Compound; Symmetry; Case; Functional; Mean atomic volume [Å^3/atom]; measured
MgNiPdSb; P4/nmm; -; r²SCAN; 15.7; -
LiLaTi2Te6; Cmc21; -; r²SCAN; 31.5; -
CuVMoO6; C2; -; r²SCAN; 10.9; -
hafnium oxysulfide (HfOS); P213; -; HSE06; 15.2; -
Zr3OS5; Cm; -; r²SCAN+rVV10; 21.8; -
HgTe2; P-421m; -; r²SCAN+rVV10; 33.6; -
Cd5P2I4; Pm; -; r²SCAN+rVV10; 34.0; -
Sc2Si3; P6/mmm; -; r²SCAN; 17.8; -
NiNbSbO6; P42nm; -; r²SCAN+U; 11.3; -
LiAl5S8; F-43m; -; r²SCAN; 17.9; -
Th3RuAsO5; P4/nmm; -; r²SCAN; 15.6; -
KYHf3CN4; R3m; -; r²SCAN; 13.8; -
B-type scandia; -; -; r²SCAN; 11.1; Sc2O3 (Ia-3): volume 11.92 Å³/atom (diffraction)
V2Mn5Co2Al3; I-4m2; -; r²SCAN; 12.7; -
cadmium metal (Cd); Fm-3m; -; r²SCAN+rVV10; 21.1; Cd (P63/mmc): volume 21.59 Å³/atom (diffraction)
Sc3NbBe4Si4; P-3m1; -; r²SCAN; 14.4; -
KGeNbO5; Pna21; -; r²SCAN; 15.6; -
Pd2Pt; C2/m; -; optB86b-vdW; 15.0; -
half-Heusler ZrCoSb; -; -; r²SCAN; 18.6; -
TiTa3C2N2; R-3m; -; PBEsol; 10.4; -
Mg2CdAs2; Fdd2; -; r²SCAN+rVV10; 23.4; -
TlAuS; P42/nmc; -; r²SCAN; 27.5; -
Ba3AuSn33; R3m; -; r²SCAN; 38.3; -
TlCuCd2Sb2Se2S4; I-4; -; r²SCAN; 26.4; -
FeCo6Ni; Fm-3m; -; r²SCAN; 10.9; -
thorium(IV) sulfide (ThS2); P-3m1; -; HSE06+D3; 28.1; ThS2 (Pnma): volume 22.25 Å³/atom (diffraction)
AuInO2; R-3m; -; r²SCAN; 14.8; -
Ba4SnP4; P-43n; -; r²SCAN+rVV10; 32.8; -
CdIn7Ga2ON9; P1; -; r²SCAN; 14.7; -
NpNbO6; P-1; no spin; r²SCAN; 15.5; -
MnPt3O8; R-3m; -; HSE06; 12.9; -
Zr4Tc; I4/m; -; r²SCAN; 21.1; -